Computed values

intermetallic YZn₂Ga (space group Cmcm, #63); PET-OMAD-S (machine-learned potential); formation energy -0.50 eV per atom
PbLi₂GeSe₄ (space group I4̄2m, #121); mBEEF (remark: doubtful: it relaxed to a cell whose proportions differ from the given one's by over 8%); hole mass (harmonic mean over directions) 0.480 m_e
scandium niobium oxide ScNbO₄ (space group Cmmm, #65), -0.8% uniaxial strain along [100]; DFT-LDA; calculated band gap 2.03 eV [experimental value: ScNbO4 (P2/c): optical gap 4.8 eV (from a fit with excitons, not a Tauc plot, at room temperature, by diffuse reflectance, on a powder)]
intermetallic FeCo₂Sn (space group P4/mmm, #123), -1.6% biaxial strain in the (001) plane; MACE-MPA-0 (machine-learned potential); volume 13.2 Å³ per atom
Cd₆SiO₈ (space group Fm3̄m, #225), at 2 GPa; HSE06 hybrid DFT; volume 12.9 Å³ per atom
intermetallic Mn₂Rh₃Bi (space group P3̄m1, #164); vdW-DF-C09; density of states within about 0.2 eV of the Fermi level 0.656 states/eV per atom; spin polarisation near the Fermi level 8.52 %; largest spin moment on one atom 3.711 μB
MnGe₄S₅ (space group I4, #79), on the lattice of MnGe4Se5; DFT (PBEsol); hole mass (harmonic mean over directions) 0.470 m_e; elastic constant C11 42.27 GPa; elastic constant C12 -3.62 GPa; elastic constant C13 -10.08 GPa; elastic constant C33 60.67 GPa; elastic constant C44 -19.01 GPa
niobium vanadium oxide NbVO₅ (space group Cc, #9), +3% uniaxial strain along [010]; r2SCAN meta-GGA (remark: doubtful); mean electron effective mass 1.88 electron masses
RbBrCl₂ (space group R3̄m, #166); DFT-LDA; bulk modulus 21 GPa
intermetallic Y₃Ru₂Sn (space group P4/mmm, #123); DFT (PBEsol); lowest optical phonon at the zone centre (negative if imaginary) 67.75 cm⁻¹
SbAl3N4 (space group Cm); DFT (PBEsol); calculated smallest direct gap 1.694 eV
Y2Pt4ZnPb3 (space group P-4m2); r2SCAN meta-GGA; density of states within about 0.2 eV of the Fermi level 0.492 states/eV per atom
intermetallic Cu₅Sn (space group R32, #155), +0.75% shear strain between [1-100] and [0001]; r2SCAN meta-GGA; mean distance to the nearest neighbour 2.602 Å; shortest distance from Cu to its first shell of neighbours 2.570 Å; longest distance from Cu to its first shell of neighbours 2.700 Å
U2Co3Al (space group P63/mmc); OFR2; density of states within about 0.4 eV of the Fermi level 1.486 states/eV per atom
AuKS₂O₈ (space group P1̄, #2); r2SCAN meta-GGA (remark: doubtful: it includes the strain energy of another functional's geometry); formation energy -1.36 eV per atom
Ca8Ir (space group Fm-3m); DFT (PBEsol); shear modulus (Hill average) 9.27 GPa; Young's modulus (Hill average) 24.02 GPa; elastic constant C11 27.15 GPa; elastic constant C12 15.80 GPa; elastic constant C44 12.88 GPa; Poisson's ratio (Hill average) 0.296
intermetallic Ti₅Co₆Ni (space group Immm, #71), +1.5% shear strain between [010] and [100]; r2SCAN meta-GGA; mean distance to the nearest neighbour 2.452 Å; shortest distance from Co to its first shell of neighbours 2.410 Å; longest distance from Co to its first shell of neighbours 2.914 Å
lead zinc rhenium oxide Pb₂ZnReO₆ (space group I4/m, #87); r2SCAN meta-GGA; formation energy -1.49 eV per atom
La₈Sb₃As₂S₃ (space group C2/m, #12), +1% uniaxial strain along [001]; DFT (PBEsol); volume 29.2 Å³ per atom
Zn₃Dy₃Si₂Ge (space group P6̄2m, #189); MACE-MPA-0 (machine-learned potential); formation energy -0.57 eV per atom
intermetallic PdAuAg₂Sn₆ (space group P2, #3); SCAN+rVV10; density of states within about 0.2 eV of the Fermi level 0.374 states/eV per atom
Ti₃S₂Se₂Te₂ (space group P3m1, #156); HSE06+D3(BJ); density of states within about 0.2 eV of the Fermi level 0.178 states/eV per atom
ZrMo2SiC4 (space group P3m1), +0.5% biaxial strain in the (11-20) plane; HSE06 hybrid DFT; calculated band gap 0.00 eV
ordered Mg₀.₂₅Cd₀.₇₅Se (space group P2₁/m, #11); MACE-MPA-0 (machine-learned potential); volume 23.0 Å³ per atom
ordered Al₀.₂₅Ga₀.₇₅N (space group Pmm2, #25); PET-OMat-S (machine-learned potential); shear modulus (Hill average) 111.0 GPa; Young's modulus (Hill average) 274.2 GPa; Poisson's ratio (Hill average) 0.235; Vickers hardness (empirical estimate) 16.75 GPa; longitudinal speed of sound in a polycrystal 7.788 km/s; transverse speed of sound in a polycrystal 4.581 km/s
Yb2O2Se (space group P-3m1), at 3 GPa; r2SCAN meta-GGA; elastic constant C13 90.99 GPa; elastic constant C33 249.0 GPa; elastic constant C44 93.60 GPa; Poisson's ratio (Hill average) 0.268; longitudinal speed of sound in a polycrystal 5.106 km/s; transverse speed of sound in a polycrystal 2.873 km/s
lead tungsten titanium oxide Pb₂WTiO₆ (space group C2/m, #12); r2SCAN+rVV10; formation energy -2.17 eV per atom
ordered GeSe₀.₂₅Te₀.₇₅ (space group Cm, #8), -3.6% biaxial strain in the (001) plane, other dimensions held; HSE12; calculated band gap 0.55 eV
CsMnC3N3 (space group Fm-3m); OFR2; density of states within about 0.4 eV of the Fermi level 0.225 states/eV per atom; spin polarisation near the Fermi level -97.74 %; largest spin moment on one atom 1.469 μB
Fe₂CuIO₆ (space group R3, #146); DFT (PBEsol) (remark: not the ground state); largest spin moment on one atom 3.774 μB
intermetallic TaNbCo (space group P4/nbm, #125); HSE06 hybrid DFT; density of states within about 0.4 eV of the Fermi level 0.662 states/eV per atom
Ti4Ni4GeSi3 (space group Pm), +1% uniaxial strain along [100]; DFT (PBEsol); calculated band gap 0.00 eV